DFT results

| Crystal | Symmetry | Case | Functional | Cell volume per atom [Å3/atom] | measured |
|---|---|---|---|---|---|
| alpha-cristobalite SiO2 | P41212 | at 12 GPa | revPBE+D3 | 10.3 | SiO2 (P41212) at ambient pressure: volume = 14.35 Å³/atom (diffraction) |
| tetragonal ordered AlP0.6As0.4 | I-4m2, #119 | -1.5% biaxial strain in the (110) plane | GFN1-xTB (tight binding) | 21.2 | - |